Calculated properties

orthorhombic In2AlN3 [Immm, orthorhombic] was studied in HSE06, where its calculated direct band gap equals 2.349 eV. orthorhombic ordered Zr0.5Ti0.5Si [Cmmm, orthorhombic] was studied in vdW-DF-cx, where its electronic density of states near the Fermi level (within about 0.2 eV) equals 0.536 states/eV per atom. monoclinic Ga2Al2SnO8 [C2/m, monoclinic] was studied in GGA-PBEsol, where its cell volume per atom equals 11.2 Å3/atom. TaMo3S8 [P-6m2] was studied in revTPSS (remark: doubtful: it includes the strain energy of another functional's geometry), where its heat of formation equals -0.92 eV/atom. Within GGA-PBE, monoclinic ordered Sn0.5Si1.5GeC [Cm, monoclinic] ((010)-plane biaxial strain: +1%, cell clamped out of plane) is found to have an electronic density of states near the Fermi level (within about 0.2 eV) of 0.257 states/eV per atom, an E_strain of 1.687 meV per atom and a mean biaxial stress (tension positive) of 1.739 GPa. tetragonal HgCuAs [P4/nmm, tetragonal] (under 1.5 GPa pressure) was studied in PET-MAD-S 1.6 (machine-learned potential), where its cell volume per atom equals 18.1 Å3/atom. Within r²SCAN, rhombohedral HfTa2NbC4 [R3m, rhombohedral] is found to have an electronic density of states near the Fermi level (within about 0.2 eV) of 0.280 states/eV per atom. Within SevenNet-0 (machine-learned potential), rhombohedral LiBiO3 [R-3c, rhombohedral] is found to have a bulk modulus K of 98 GPa. trigonal AlB3N3P [P3m1, trigonal] (under 0.5 GPa pressure) was studied in LDA, where its electronic density of states near the Fermi level (within about 0.2 eV) equals 0.090 states/eV per atom. Within PBE+D3(BJ), trigonal HfPtS2Se2 [P3m1, trigonal] is found to have a cell volume per atom of 21.7 Å3/atom. Within GGA-PBEsol, rhombohedral ordered Mg0.5Zn0.5O [R3m, rhombohedral] (biaxially strained by -1.5% in the (0001) plane) is found to have a calculated direct band gap of 1.577 eV. In the lab, Mg0.5Zn0.5O (alloy, P63mc) shows a band gap of 4.5 eV (film). Rh5PtB6 [R32] (+1% biaxial strain in the (0001) plane) was studied in GGA-PBEsol, where its cell volume per atom equals 10.1 Å3/atom.